Simulation summary

Mg2As2O7 (magnesium pyroarsenate) [No. 12], in the unit cell of Cd2As2O7; PBE+U; calculated band gap 2.12 eV
LuPd4P2 [No. 136]; DFT-PBEsol; bulk modulus 168 GPa
ScBN2 [No. 39]; r2SCAN+rVV10; volume 9.7 Å³/atom
In3Ga2AlP6 [No. 8]; DFT (r2SCAN); hole mass (harmonic mean over directions) 0.236 m_e
Ba2ZrTiO6 [No. 123], under uniaxial strain of +2% in the [001] direction, other dimensions fixed; DFT (r2SCAN); mean electron effective mass 0.69 m_e
HfWVC3 [No. 156]; DFT-PBE; density of states within about 0.4 eV of the Fermi level 0.449 states/eV per atom
Na3NbO8 [No. 121], -2% (001) biaxial strain; PW91; hole mass (harmonic mean over directions) 6.022 m_e
SrGa2In2 [No. 44], -2.4% (010) biaxial strain; DFT-PBE; density of states within about 0.2 eV of the Fermi level 0.314 states/eV per atom; energy relative to the unstrained cell 7.124 meV/atom; mean in-plane stress, positive in tension -1.829 GPa
Ca3WO6 (tricalcium tungstate) [No. 148], -1% (0001) biaxial strain; DFT (r2SCAN); lattice constant a 9.296 Å; lattice constant c 11.12 Å; density 4.790 g/cm³; mean distance to the nearest neighbour 2.041 Å; shortest distance from W to its first shell of neighbours 1.930 Å; longest distance from W to its first shell of neighbours 1.938 Å
Ti2GaAl [P4/mmm], +1.5% uniaxial strain along [110]; DFT (r2SCAN); calculated band gap 0.00 eV
rocksalt lanthanum arsenide [No. 225], -0.5% axial strain in the [111] direction; DFT-PBEsol; lattice constant a 6.107 Å; density 6.237 g/cm³; mean distance to the nearest neighbour 3.053 Å; shortest distance from La to its first shell of neighbours 3.053 Å; longest distance from La to its first shell of neighbours 3.053 Å; mean transverse strain 0.163 %; vs measured: unstrained LaAs (NaCl type (B1), Fm-3m): a = 6.13 Å
BaAg2ZrTe4 [Cmm2], +1% uniaxial strain along [010], other dimensions held; B3LYP; calculated band gap 2.43 eV
TiMoN2 [P-6m2]; DFT (r2SCAN); volume 11.3 Å³/atom
VOF3 [P41]; HSEsol; calculated band gap 4.95 eV
Sr2RuNbO6 [No. 123]; DFT-PBE; lattice constant a 4.033 Å; lattice constant c 7.974 Å; density 5.957 g/cm³; mean distance to the nearest neighbour 2.137 Å
WSSe [No. 164], -1.2% axial strain in the [1-100] direction; GW (G0W0 from PBE); calculated band gap 1.14 eV; vs measured: WSSe (P3m1): optical gap = 1.9 eV (film, 1 layer, 0 K, photoluminescence)
SrCaRu2O6 [No. 121]; vdW-DF-C09 (remark: doubtful: it includes the strain energy of another functional's geometry); formation energy -2.09 eV/atom
SnGeS2 [No. 26]; DFT-PBEsol; calculated band gap 0.83 eV
PbZnSeTe [No. 69], at 4 GPa; revPBE; density of states within about 0.2 eV of the Fermi level 0.481 states/eV per atom
Ba2Hf7O16 [No. 148]; HSE06@PBE; calculated band gap 5.85 eV
HfZr3O8 [No. 25], -0.8% axial strain in the [010] direction; DFT-PBEsol; calculated band gap 4.09 eV
fcc nickel; DFT (r2SCAN); density of states within about 0.2 eV of the Fermi level 1.275 states/eV per atom; mean Fermi velocity 3.434 10⁵ m/s; spin polarisation near the Fermi level -77.56 %; largest spin moment on one atom 0.737 μB; vs measured: ordered moment = 0.6 μB (fcc, for Ni, 0 K, neutron diffraction)
CsKNiF6 [No. 216], in the unit cell of CsRbNiF6; DFT-PBEsol (remark: without LO-TO splitting); highest zone-center phonon frequency 631 cm-1
AuAg7InSn [No. 6], +1.6% axial strain in the [001] direction; DFT (LDA); density of states within about 0.2 eV of the Fermi level 0.314 states/eV per atom